Calculated properties

Formula; Space group; Case; Functional; Remark; Result; measured
NbHf3O8; P-4m2, #115; -; optB88-vdW; doubtful; density of states N(E) averaged over approximately E_F ± 0.4 eV 0.260 states/eV per atom; -
Y2Zn17; R-3m; -; PBEsol; doubtful; density of states N(E) averaged over approximately E_F ± 0.4 eV 0.248 states/eV per atom; -
Ta3SbS10; P4mm, #99; -; r2SCAN+rVV10; -; density of states N(E) averaged over approximately E_F ± 0.4 eV 0.254 states/eV per atom; -
Fe5B2P; I4/mcm; +4.5% biaxial strain in the (001) plane; LDA; -; "density of states N(E) averaged over approximately E_F ± 0.4 eV 1.097 states/eV per atom; DOS spin polarization near E_F -34.65 %; highest spin moment of any atom 1.659 μB"; unstrained Fe5B2P (tetragonal, I4/mcm): ordered moment = 1.73 μB (for Fe, magnetization)
Ta3NbNi8; P3m1; +4.5% shear strain between [0001] and [1-100]; r²SCAN; -; "density of states N(E) averaged over approximately E_F ± 0.4 eV 1.227 states/eV per atom; energy difference ΔE with respect to the unstrained lattice 6.548 meV atom⁻¹; shear stress 3.672 GPa"; -
NiPt4Mo2Si5; Pm, #6; +1% uniaxial strain parallel to [001]; r²SCAN; -; "density of states N(E) averaged over approximately E_F ± 0.4 eV 0.427 states/eV per atom; energy difference ΔE with respect to the unstrained lattice 0.849 meV atom⁻¹; longitudinal stress in uniaxial tension (+) or compression (−) 1.916 GPa"; -
WHf2SiO8; I-4m2, #119; -; RPBE; doubtful; density of states N(E) averaged over approximately E_F ± 0.4 eV 0.442 states/eV per atom; -
Pb11Si; P1, #1; -; PBEsol; doubtful; density of states N(E) averaged over approximately E_F ± 0.4 eV 0.427 states/eV per atom; -
Ni7Fe3Mn2; Fmmm, #69; (001) biaxial strain, ε = +0.5%; LDA; -; "density of states N(E) averaged over approximately E_F ± 0.4 eV 1.252 states/eV per atom; DOS spin polarization near E_F -0.92 %; highest spin moment of any atom 2.512 μB"; -
monoclinic disilver telluride; -; (001) biaxial strain, ε = +3%; PBE; doubtful; density of states N(E) averaged over approximately E_F ± 0.4 eV 0.070 states/eV per atom; -
ReMo2HfS8; P3m1, #156; under uniaxial strain of -4.5% in the [0001] direction, other dimensions fixed; PBE+D3(BJ); -; "density of states N(E) averaged over approximately E_F ± 0.4 eV 0.275 states/eV per atom; DOS spin polarization near E_F 13.48 %; highest spin moment of any atom 0.394 μB; energy difference ΔE with respect to the unstrained lattice 10.83 meV atom⁻¹; longitudinal stress in uniaxial tension (+) or compression (−) -4.441 GPa"; -
AgIr8La3; R3m, #160; +1.5% equibiaxial strain in (0001), other strain components zero; PBEsol; -; "density of states N(E) averaged over approximately E_F ± 0.4 eV 0.784 states/eV per atom; energy difference ΔE with respect to the unstrained lattice 11.38 meV atom⁻¹; mean in-plane normal stress in the tension-positive convention 6.466 GPa"; -
Pt2GeSi; Pm; at 2 GPa; PBEsol; -; density of states N(E) averaged over approximately E_F ± 0.4 eV 0.255 states/eV per atom; -
AlMg14Sb; P-6m2, #187; -; r2SCAN+D4; -; density of states N(E) averaged over approximately E_F ± 0.4 eV 0.373 states/eV per atom; -
NbTi2Mo3N6; P3m1; at 7.5 GPa; PBEsol; -; density of states N(E) averaged over approximately E_F ± 0.4 eV 0.504 states/eV per atom; -
TiMo3S8; P-6m2; -2% biaxial strain in the (0001) plane; PBE+D3(BJ); doubtful: the average over energy may be far from the value at the Fermi level itself, and can even change the other way; density of states N(E) averaged over approximately E_F ± 0.4 eV 0.140 states/eV per atom; -